| formula | space group | case | method | remark | result | lab value |
|---|---|---|---|---|---|---|
| monoclinic ordered Cd$_{0.25}$Mg$_{0.25}$Hg$_{0.5}$S$_{0.25}$Te$_{0.75}$ | Pm | - | optB88-vdW | - | cell volume per atom 32.2 A^3/atom | - |
| cubic TaV$_4$Mo | F$\bar{4}$3m | - | DFT (PBEsol) | - | lattice parameter a 6.992 Å | - |
| trigonal MgCd$_2$Zn$_3$O$_6$(10$\bar{1}$0) surface | P31m | 5.1 Å film | r2SCAN+D4 | - | EA 4.04 eV | - |
| zinc-blende carborundum | - | - | SevenNet-l3i5 (machine-learned potential) | - | incompressibility 196 GPa | bulk modulus 224 GPa (β (cubic)) |
| Hf2TiN3 | I4/mmm | (110) surface, 8.9 Å film | DFT (PBE) | - | surface energy σ 1.46 J m⁻² | - |
| tetragonal Ba$_2$BiTaO$_6$ | I4/m | neutral oxygen vacancy defect (VO) (5-fold site), 30-atom cell, from the pure elements | BLYP | doubtful: it includes the strain energy of another functional's geometry | ΔE$_f$ 4.83 eV | - |
| Ruddlesden–Popper KLaTiO$_4$(100) surface | - | 5.7 Å film | DFT (PBEsol) | - | surface energy σ 0.95 J m⁻² | - |
| monoclinic ordered Ga$_{1.5}$Al$_{1.5}$N$_2$P | Cm | - | PET-OMat-S (machine-learned potential) | - | incompressibility 126 GPa | - |
| B82-Zr$_2$Al(11$\bar{2}$0) surface | P6$_3$/mmc | 7.3 Å film | EAM (force field) | - | surface energy σ 1.16 J m⁻² | - |
| trigonal ordered CuIn$_{0.5}$Ga$_{0.5}$O$_2$ | P$\bar{3}$m1 | - | DFT (PBEsol) | - | G$_{Hill}$ 43.55 GPa; E$_{VRH}$ 119.2 GPa; elastic tensor component C$_{11}$ 194.0 GPa; elastic tensor component C$_{12}$ 89.94 GPa; elastic tensor component C$_{13}$ 116.0 GPa | - |
| Hf3ZrN4 | C2/m | (010) surface, 4.8 Å film | r2SCAN meta-GGA | - | workfunction 3.55 eV | - |
| tetragonal BaZrO$_3$ (barium zirconium oxide) | I4/mcm | - | HSE06 hybrid DFT | - | calculated width of the largest electronic gap close to E$_F$ 4.605 eV; calculated HOMO-LUMO energy gap ΔE$_{HL}$ 4.605 eV | BaZrO3 (perovskite, Pm-3m): band gap 5.0 eV (powder, optical spectroscopy) |
| monoclinic ordered Sc$_{0.75}$Al$_{0.125}$In$_{0.125}$N | P2 | - | DFT (PBEsol) | - | cell volume per atom 11.1 A^3/atom | - |
| orthorhombic NbMoSi$_4$(100) surface | Cmmm | 4.6 Å film | DFT (PBEsol) | doubtful: it includes the strain energy of another functional's geometry | surface energy σ 2.21 J m⁻² | - |
| orthorhombic TaW$_3$S$_8$ | Pmm2 | - | r2SCAN+D3(BJ) | - | electronic density of states near the Fermi level (within about 0.4 eV) 0.237 states/eV per atom | - |
| AlGaPAs | R3m | - | DFT-LDA | - | calculated band-gap energy 0.89 eV | - |
| rock-salt magnesium monosulfide(110) surface | - | 20.1 Å film | HSE06@PBE | - | calculated direct band gap 2.809 eV | - |
| rhombohedral chromic bromide | - | nanosheet, 2 layers | DFT-LDA | - | ionization energy 6.24 eV | - |
| tetragonal Fe$_2$CoNi | P4/mmm | copper on the cobalt site (CuCo), 25% Cu | DFT (PBE) | - | electronic density of states near the Fermi level (within about 0.4 eV) 1.097 states/eV per atom; spin polarization near the Fermi level -70.86 %; total spin moment m$_s$ of the cell 29.8 μ_B; maximum spin magnetic moment on a single atom 2.738 μ_B | - |
| rhombohedral MgSnAs$_2$(11$\bar{2}$0) surface | R3m | 8.6 Å film | DFT (PBE) | - | EA 4.46 eV | - |
| ordered Cs$_{0.5}$Rb$_{0.5}$ | - | (010) slab, about 13 Å thick (on the ordered crystal's own axes) | PW91 | - | workfunction 1.95 eV | - |
| PdSeS | P21/c | (001) surface, 11.4 Å film | RPBE | - | workfunction 4.89 eV | - |
| GeSSe | - | neutral Ge vacancy in a sheet, 48-atom cell, from the pure elements | revPBE | doubtful: it includes the strain energy of another functional's geometry | ΔE$_f$ 1.48 eV | - |
| hexagonal molybdenum monophosphide(11$\bar{2}$0) surface | - | 8.0 Å film | DFT (PBEsol) | - | workfunction 4.59 eV | - |